formula & symmetry & theory & remark & result & observed \\
\hline
tetragonal Ba2HFCl2 & P-4m2 & vdW-DF2 & - & arithmetic mean of the Voigt and Reuss shear moduli 18.72 GPa; Hill-averaged Young's modulus 48.44 GPa; elastic tensor component C11 66.71 GPa; elastic tensor component C12 22.16 GPa; elastic tensor component C13 29.89 GPa & - \\
tetragonal AgPbTeF & P4/nmm & PBEsol & - & arithmetic mean of the Voigt and Reuss shear moduli 21.80 GPa; Hill-averaged Young's modulus 58.25 GPa; elastic tensor component C11 95.56 GPa; elastic tensor component C12 46.16 GPa; elastic tensor component C13 48.70 GPa & - \\
CaThF6 & Fm-3m & PET-MAD-S 1.6 (machine-learned potential) & - & arithmetic mean of the Voigt and Reuss shear moduli 21.43 GPa; Hill-averaged Young's modulus 57.39 GPa; elastic tensor component C11 155.2 GPa; elastic tensor component C12 11.44 GPa; elastic tensor component C44 6.49 GPa; polycrystalline Poisson's ratio ν (Hill average) 0.339 & - \\
Ag2Cu4AsPS8 & Pm & MACE-MPA-0 (machine-learned potential) & - & arithmetic mean of the Voigt and Reuss shear moduli 20.31 GPa; Hill-averaged Young's modulus 54.37 GPa; highest zone-center phonon frequency of the computed cell 417.4 cm⁻¹; mixing enthalpy with respect to Pmn21 AgCu2PS4 and Pmn21 AgCu2AsS4 1.605 meV per atom; polycrystalline Poisson's ratio ν (Hill average) 0.338; v_L (polycrystal) 4.332 km s⁻¹ & - \\
cubic Sr2GaPO6 & Fm-3m & PET-OMAD-S (machine-learned potential) & - & arithmetic mean of the Voigt and Reuss shear moduli 119.9 GPa; Hill-averaged Young's modulus 296.9 GPa; polycrystalline Poisson's ratio ν (Hill average) 0.238; v_L (polycrystal) 7.650 km s⁻¹; transverse sound velocity v_t of the polycrystalline aggregate 4.486 km s⁻¹; Debye temperature (elastic) 679.1 K & - \\
tetragonal Ga4GeSb2Te & I-42m & PBEsol & - & arithmetic mean of the Voigt and Reuss shear moduli 30.41 GPa; Hill-averaged Young's modulus 76.15 GPa; elastic tensor component C11 79.31 GPa; elastic tensor component C12 37.38 GPa; elastic tensor component C13 36.73 GPa; elastic tensor component C33 80.58 GPa & - \\
Zn7SeTe6 & R3m & PET-OMAD-S (machine-learned potential) & - & arithmetic mean of the Voigt and Reuss shear moduli 23.33 GPa; Hill-averaged Young's modulus 60.54 GPa; elastic tensor component C11 86.79 GPa; elastic tensor component C12 34.16 GPa; elastic tensor component C13 28.53 GPa; elastic tensor component C33 93.10 GPa & - \\
hcp Ti & - & PET-OMAD-S (machine-learned potential) & - & arithmetic mean of the Voigt and Reuss shear moduli 47.74 GPa; Hill-averaged Young's modulus 124.9 GPa; elastic tensor component C11 174.7 GPa; elastic tensor component C12 79.04 GPa; elastic tensor component C13 69.01 GPa; elastic tensor component C33 195.7 GPa & shear modulus = 42 GPa (α, 300 K), Young's modulus = 116 GPa (hcp), C11 = 162.4 GPa (hcp, single crystal, 298 K), C12 = 92 GPa (hcp, single crystal, 298 K), C13 = 69 GPa (hcp alpha, single crystal, ultrasonic), C33 = 181 GPa (hcp alpha, single crystal, ultrasonic) \\
K3AlGa2Sb3H3 & Cm & PBEsol & - & arithmetic mean of the Voigt and Reuss shear moduli 16.29 GPa; Hill-averaged Young's modulus 40.79 GPa; highest zone-center phonon frequency of the computed cell 1540 cm⁻¹; mixing enthalpy with respect to R3m KAlSbH and R3m KGaSbH 1.489 meV per atom; polycrystalline Poisson's ratio ν (Hill average) 0.252; v_L (polycrystal) 3.702 km s⁻¹ & - \\
tetragonal Ba4Hf3SnO12 & P4/mmm & PBEsol & - & arithmetic mean of the Voigt and Reuss shear moduli 103.5 GPa; Hill-averaged Young's modulus 256.9 GPa; polycrystalline Poisson's ratio ν (Hill average) 0.241; v_L (polycrystal) 6.113 km s⁻¹; transverse sound velocity v_t of the polycrystalline aggregate 3.572 km s⁻¹ & - \\
cubic RhAsTe & P213 & PBEsol & - & arithmetic mean of the Voigt and Reuss shear moduli 80.92 GPa; Hill-averaged Young's modulus 203.0 GPa; elastic tensor component C11 281.5 GPa; elastic tensor component C12 66.07 GPa; elastic tensor component C44 66.75 GPa & - \\
orthorhombic KAuSe & Pnma & PET-MAD-S 1.6 (machine-learned potential) & - & arithmetic mean of the Voigt and Reuss shear moduli 4.99 GPa; Hill-averaged Young's modulus 13.04 GPa; highest zone-center phonon frequency of the computed cell 230.1 cm⁻¹; polycrystalline Poisson's ratio ν (Hill average) 0.306; v_L (polycrystal) 1.838 km s⁻¹; transverse sound velocity v_t of the polycrystalline aggregate 0.973 km s⁻¹ & - \\
trigonal CdHg2SeTe2 & P3m1 & PBEsol & - & arithmetic mean of the Voigt and Reuss shear moduli 13.75 GPa; Hill-averaged Young's modulus 37.35 GPa; elastic tensor component C11 66.71 GPa; elastic tensor component C12 34.54 GPa; elastic tensor component C13 30.40 GPa; elastic tensor component C33 71.70 GPa & - \\
cubic TiNbTa4 & F-43m & MACE-MPA-0 (machine-learned potential) & - & arithmetic mean of the Voigt and Reuss shear moduli 52.89 GPa; Hill-averaged Young's modulus 144.0 GPa; elastic tensor component C11 237.7 GPa; elastic tensor component C12 140.6 GPa; elastic tensor component C44 56.02 GPa; polycrystalline Poisson's ratio ν (Hill average) 0.361 & - \\
cubic LiZrPtIn & F-43m & PET-OMat-S (machine-learned potential) & - & arithmetic mean of the Voigt and Reuss shear moduli 62.96 GPa; Hill-averaged Young's modulus 160.7 GPa; elastic tensor component C11 170.7 GPa; elastic tensor component C12 94.12 GPa; elastic tensor component C44 87.83 GPa; polycrystalline Poisson's ratio ν (Hill average) 0.276 & - \\
tetragonal VRh2Ni & P4/mmm & SevenNet-l3i5 (machine-learned potential) & - & arithmetic mean of the Voigt and Reuss shear moduli 93.25 GPa; Hill-averaged Young's modulus 245.8 GPa; elastic tensor component C11 320.8 GPa; elastic tensor component C12 153.8 GPa; elastic tensor component C13 194.3 GPa; elastic tensor component C33 295.9 GPa & - \\
trigonal Na2RhO2F & P-3m1 & SevenNet-0 (machine-learned potential) & - & arithmetic mean of the Voigt and Reuss shear moduli 32.23 GPa; Hill-averaged Young's modulus 86.52 GPa; elastic tensor component C11 156.6 GPa; elastic tensor component C12 87.86 GPa; elastic tensor component C13 57.83 GPa; elastic tensor component C33 120.1 GPa & - \\
orthorhombic MgCd4S2Se3 & Imm2 & PET-OMat-S (machine-learned potential) & - & arithmetic mean of the Voigt and Reuss shear moduli 16.56 GPa; Hill-averaged Young's modulus 44.55 GPa; polycrystalline Poisson's ratio ν (Hill average) 0.345; v_L (polycrystal) 3.883 km s⁻¹; transverse sound velocity v_t of the polycrystalline aggregate 1.888 km s⁻¹; Debye temperature (elastic) 208.7 K & - \\
trigonal Ge7Sn9 & P3m1 & PET-OMat-S (machine-learned potential) & - & arithmetic mean of the Voigt and Reuss shear moduli 25.73 GPa; Hill-averaged Young's modulus 64.04 GPa; elastic tensor component C11 80.08 GPa; elastic tensor component C12 28.41 GPa; elastic tensor component C13 16.76 GPa; elastic tensor component C33 91.74 GPa & - \\
BaRuNiAs2 & I-4m2 & SevenNet-0 (machine-learned potential) & doubtful: it relaxed to a cell whose proportions differ from the given one's by over 8% & arithmetic mean of the Voigt and Reuss shear moduli 20.51 GPa; Hill-averaged Young's modulus 55.93 GPa; elastic tensor component C11 115.4 GPa; elastic tensor component C12 50.41 GPa; elastic tensor component C13 54.98 GPa; elastic tensor component C33 75.86 GPa & - \\
trigonal SnGe9Si2 & P3m1 & PBEsol & - & arithmetic mean of the Voigt and Reuss shear moduli 42.11 GPa; Hill-averaged Young's modulus 104.5 GPa; elastic tensor component C11 125.8 GPa; elastic tensor component C12 42.96 GPa; elastic tensor component C13 28.74 GPa; elastic tensor component C33 152.3 GPa & - \\
orthorhombic TaSi3CGe3 & Pmm2 & PET-MAD-S 1.6 (machine-learned potential) & - & arithmetic mean of the Voigt and Reuss shear moduli 36.49 GPa; Hill-averaged Young's modulus 97.77 GPa; polycrystalline Poisson's ratio ν (Hill average) 0.340; v_L (polycrystal) 5.272 km s⁻¹; transverse sound velocity v_t of the polycrystalline aggregate 2.598 km s⁻¹; Debye temperature (elastic) 325.4 K & - \\
trigonal Al8P4As3Sb & P3m1 & PET-MAD-S 1.6+D3(BJ) (machine-learned potential) & - & arithmetic mean of the Voigt and Reuss shear moduli 40.38 GPa; Hill-averaged Young's modulus 102.4 GPa; elastic tensor component C11 130.3 GPa; elastic tensor component C12 51.19 GPa; elastic tensor component C13 35.23 GPa; elastic tensor component C33 159.1 GPa & - \\
trigonal Zn3Cd3Se2Te4 & P3m1 & PBEsol & - & arithmetic mean of the Voigt and Reuss shear moduli 16.51 GPa; Hill-averaged Young's modulus 44.28 GPa; elastic tensor component C11 65.95 GPa; elastic tensor component C12 35.72 GPa; elastic tensor component C13 31.53 GPa; elastic tensor component C33 91.64 GPa & - \\
monoclinic Hg3Zn3Se3STe2 & Cm & PBEsol & - & arithmetic mean of the Voigt and Reuss shear moduli 18.72 GPa; Hill-averaged Young's modulus 50.23 GPa; highest zone-center phonon frequency of the computed cell 286.9 cm⁻¹; mixing enthalpy with respect to Cm Hg3Zn3Se4Te2 and Cm Hg3Zn3S4Te2 -3.524 meV per atom; polycrystalline Poisson's ratio ν (Hill average) 0.342; v_L (polycrystal) 3.373 km s⁻¹ & - \\
monoclinic V4I5Br3 & Cm & rVV10 & not the ground state & arithmetic mean of the Voigt and Reuss shear moduli 12.51 GPa; Hill-averaged Young's modulus 31.97 GPa; highest zone-center phonon frequency of the computed cell 224.1 cm⁻¹; largest local spin magnetic moment μ_spin 2.701 μ_B; mixing enthalpy with respect to P-3m1 VI2 and P-3m1 VBr2 12.29 meV per atom; polycrystalline Poisson's ratio ν (Hill average) 0.278 & - \\
monoclinic Cs2NaRhI4Br2 & C2/m & PBEsol & - & arithmetic mean of the Voigt and Reuss shear moduli 4.20 GPa; Hill-averaged Young's modulus 10.68 GPa; polycrystalline Poisson's ratio ν (Hill average) 0.271; v_L (polycrystal) 1.705 km s⁻¹; transverse sound velocity v_t of the polycrystalline aggregate 0.955 km s⁻¹ & - \\
Y4AgCd & P4/mmm & MACE-MPA-0 (machine-learned potential) & - & arithmetic mean of the Voigt and Reuss shear moduli 23.72 GPa; Hill-averaged Young's modulus 61.33 GPa; elastic tensor component C11 72.81 GPa; elastic tensor component C12 26.28 GPa; elastic tensor component C13 43.76 GPa; elastic tensor component C33 77.30 GPa & - \\
cubic MnFeNiGa & F-43m & MACE-MPA-0 (machine-learned potential) & - & arithmetic mean of the Voigt and Reuss shear moduli 67.07 GPa; Hill-averaged Young's modulus 175.7 GPa; elastic tensor component C11 184.0 GPa; elastic tensor component C12 138.9 GPa; elastic tensor component C44 133.5 GPa; polycrystalline Poisson's ratio ν (Hill average) 0.310 & - \\
Li2SnGeSe4 & Cm & SevenNet-l3i5 (machine-learned potential) & doubtful: the cell is unstable against strain in DFT & arithmetic mean of the Voigt and Reuss shear moduli 9.48 GPa; Hill-averaged Young's modulus 24.59 GPa; polycrystalline Poisson's ratio ν (Hill average) 0.297; v_L (polycrystal) 2.813 km s⁻¹; transverse sound velocity v_t of the polycrystalline aggregate 1.510 km s⁻¹; Debye temperature (elastic) 169.4 K & - \\
rhombohedral Ba2GaAl & R3m & LDA & - & arithmetic mean of the Voigt and Reuss shear moduli 8.22 GPa; Hill-averaged Young's modulus 22.11 GPa; elastic tensor component C11 63.06 GPa; elastic tensor component C12 18.31 GPa; elastic tensor component C13 6.77 GPa; elastic tensor component C33 35.32 GPa & - \\
MgZnSi2As4 & Pc & PET-MAD-S 1.6 (machine-learned potential) & - & arithmetic mean of the Voigt and Reuss shear moduli 36.34 GPa; Hill-averaged Young's modulus 91.78 GPa; highest zone-center phonon frequency of the computed cell 398.0 cm⁻¹; mixing enthalpy with respect to Pna21 MgSiAs2 and Pna21 ZnSiAs2 11.92 meV per atom; polycrystalline Poisson's ratio ν (Hill average) 0.263; v_L (polycrystal) 5.249 km s⁻¹ & - \\